Simulation summary

[r2SCAN meta-GGA] ScZrPd₆ in P4/mmm, tetragonal: volume per atom = 15.8 A^3/atom
[PET-MAD-S 1.6 (machine-learned potential)] Ag₂ScPd₂ in C2/m, monoclinic: volume per atom = 16.7 A^3/atom
[PET-MAD-S 1.6+D3(BJ) (machine-learned potential)] Cs₂PdCl₄ in P4/mmm, tetragonal: volume per atom = 36.1 A^3/atom [experiment: volume 36.76 Å³/atom (diffraction)]
[HSE06 hybrid DFT] Ir₂PtCuAl₂ in C2, monoclinic: volume per atom = 13.8 A^3/atom